First-principles data

crystal & symmetry & method & result & measured \\
\hline
TiFeO$_{3}$F & Pc & r2SCAN+U & compression modulus 178 GPa & - \\
NaMgSi3N5 & P21 & r2SCAN meta-GGA & cell volume per atom 10.6 Å3/atom & - \\
Ti$_{2}$HfO$_{5}$ & C2/m & r2SCAN+U & calculated energy gap 1.01 eV & - \\
InWN3 & I212121 & r2SCAN meta-GGA & ρ 8.67 g/cm³; decomposition energy (negative if stable) 175 meV atom⁻¹; atomization energy per atom 5.09 eV atom⁻¹ & - \\
ScCu$_{5}$O$_{4}$ & Immm & r2SCAN meta-GGA & ΔE$_{f}$ -1.24 eV atom⁻¹ & - \\
Mg$_{2}$Ge$_{3}$O$_{8}$ & C2/m & HSE06 hybrid DFT & calculated energy gap 5.32 eV & - \\
Mn$_{2}$BiLuSi$_{2}$O$_{10}$ & C2 & HSE06 hybrid DFT & magnetization M 0.00 μ_B/atom & - \\
Ni$_{11}$Co$_{4}$La$_{3}$ & Cmmm & r2SCAN meta-GGA & ρ 8.39 g/cm³; decomposition energy (negative if stable) 37 meV atom⁻¹; atomization energy per atom 4.71 eV atom⁻¹; density of states at the Fermi level 0.69 per eV per atom & - \\
Ga2Te3 & Imm2 & r2SCAN meta-GGA & cell volume per atom 32.3 Å3/atom & - \\
ScF3 & P3121 & r2SCAN meta-GGA & compression modulus 42 GPa & ScF3 (Pm-3m): bulk modulus = 61 GPa (290 K, neutron powder diffraction) \\
MoIn$_{2}$O$_{5}$ & I$\bar{4}$ & r2SCAN+U & cell volume per atom 12.4 Å3/atom & - \\
TcClF$_{3}$ & P2$_{1}$/c & r2SCAN+rVV10 & ρ 3.74 g/cm³; atomization energy per atom 4.15 eV atom⁻¹ & - \\